DFT results

Task: estimate the LC-ωPBE result for strontium lithium nitridoaluminate (LiSrAl3N4) (P-1) (on the r2SCAN structure).
Answer: calculated direct band gap 9.67 eV

Task: estimate the G0W0 from HSE06 result for germanium (Ge) (on the r2SCAN structure).
Answer: calculated direct band gap 0.99 eV

Task: estimate the BEEF-vdW result for K3GdF6 (P2_1/c).
Answer: calculated direct band gap 4.96 eV

Q: What does DFT (r2SCAN) give for rock-salt calcium sulfide?
A: The calculated direct band gap is 3.64 eV.
Measurements on CaS (Fm-3m) find a smallest direct gap of 5.3 eV.

Q: What does HLE17 give for CsTmCdTe3 (Cmcm) (on the r2SCAN+rVV10 structure) (remark: 4f levels left out)?
A: The calculated direct band gap is 2.04 eV.
Experiment gives CsTmCdTe3 (Cmcm) a band gap of 2.01 eV (orthorhombic).

Task: estimate the B3LYP result for Ca10Ge16B6O51 (Pba2) (on the r2SCAN structure).
Answer: calculated direct band gap 5.27 eV

Q: What does PBE0 give for Rb2AgVS4 (Fddd)?
A: The calculated direct band gap is 3.28 eV.

Task: estimate the r2SCANh result for chromium(II) orthosilicate (Cr2SiO4) (Fddd).
Answer: calculated direct band gap 3.58 eV

Q: What does r2SCANh give for ScSI (Pmmn) (on the r2SCAN+rVV10 structure)?
A: The calculated direct band gap is 2.70 eV.

Task: estimate the PBE+U result for Li2WO3(TeO3) (P21/c).
Answer: calculated direct band gap 3.68 eV

Q: What does PBE0 give for NaBa2Cu3S5 (C2/m) (on the r2SCAN structure)?
A: The calculated direct band gap is 2.78 eV.

Task: estimate the rev-vdW-DF2 result for α-tin monosulfide (Pnma).
Answer: calculated direct band gap 0.94 eV
Measurements on it find a smallest direct gap of 1.33 eV (orthorhombic layered, single crystal, 300 K, spectroscopic ellipsometry).

Task: estimate the r2SCANh result for RbSc(SeO3)2 (P6_3mc) (on the r2SCAN structure).
Answer: calculated direct band gap 5.63 eV
As measured, it has an optical gap of 4.9 eV (298 K, UV-vis diffuse reflectance).

Q: What does HSE06+D3 give for α-sodium metavanadate?
A: The calculated direct band gap is 5.04 eV.
Experiment gives it a band gap of 3.1 eV (powder, 295 K, diffuse reflectance).

Q: What does r2SCANh give for 2-MnP4 (P-1)?
A: The calculated direct band gap is 1.46 eV.
Measurements on MnP4 (monoclinic 8-layer (8L), C2/c) find a band gap of 0.28 eV (single crystal, thermal gap, twice the resistivity activation energy, resistivity vs temperature).

Q: What does hybrid DFT (HSE06) give for demicheleite-(Cl) (bismuth sulfochloride) (Pnma) (remark: it relaxed far from the starting structure)?
A: The calculated direct band gap is 2.72 eV.
In the lab, it shows a band gap of 1.89 eV (experimental value quoted from Springer Materials).